Ta2O3(TeO3)2 (P21/c): calculated and measured properties

### Volume
| source | value | notes |
|---|---|---|
| measured | 14.55 Å³/atom | diffraction |
| r²SCAN | 14.94 Å³/atom | calculated |
| HSE06 | 15.12 Å³/atom | calculated |
| r²SCAN+rVV10 | 14.53 Å³/atom | calculated |